Calculated properties

Heusler TiFe2Sn (space group No. 225), Sb(Sn), 1 in 8 by PBEsol -> unit cell dimension a 5.958 Å, mean dopant–neighbour distance over the 8 closest atoms 2.561 Å, relative change in mean atomic volume -0.031 %
hafnium nitride (HfN) (space group No. 194), Zr(Hf), under -3% of biaxial strain in the (0001) plane, 12.5% Zr by PBE -> unit cell dimension a 3.056 Å, lattice constant c 5.533 Å, mean dopant–neighbour distance over the 6 closest atoms 2.258 Å, relative change in mean atomic volume 0.155 %
Bi1 Br1 Cd1 S2 (space group No. 12), Cl(S) (4-fold site), 1 in 12 by PBE -> unit cell dimension a 13.22 Å, b lattice parameter 4.139 Å, lattice constant c 9.706 Å, mean dopant–neighbour distance over the 4 closest atoms 2.915 Å, relative change in mean atomic volume 1.716 %
GaAlAs2, (11-20) film, about 10 Å thick ({110} on the underlying cubic axes) by PBE -> unit cell dimension a 7.043 Å, b lattice parameter 7.046 Å, average nearest-neighbor distance ⟨dNN⟩ 2.470 Å, separation of the outermost nuclei along the surface normal 8.585 Å
D023 hafnium trialuminide (space group No. 139), Ta(Hf), 1 in 10 by r2SCAN -> unit cell dimension a 3.967 Å, lattice constant c 17.00 Å, mean dopant–neighbour distance over the 12 closest atoms 2.851 Å, relative change in mean atomic volume -0.748 %
kesterite Ag2ZnSiSe4 by PBE -> unit cell dimension a 6.005 Å, lattice constant c 11.04 Å, crystallographic density Dx 5.216 g/cm³, average nearest-neighbor distance ⟨dNN⟩ 2.430 Å, minimum atomic pair distance r_min 2.320 Å
Cr-Mn-Ga-Al compound Cr3MnGaAl (space group No. 99) by PBEsol -> unit cell dimension a 2.898 Å, lattice constant c 8.565 Å, crystallographic density Dx 7.103 g/cm³, average nearest-neighbor distance ⟨dNN⟩ 2.424 Å, minimum atomic pair distance r_min 2.341 Å
α-cesium chloride by PBEsol -> unit cell dimension a 4.068 Å, crystallographic density Dx 4.152 g/cm³, average nearest-neighbor distance ⟨dNN⟩ 3.523 Å, minimum atomic pair distance r_min 3.523 Å [measured: a = 4.12 Å (cubic CsCl type, quoted experimental value), density 3.97 g/cm³ (288 to 298 K)]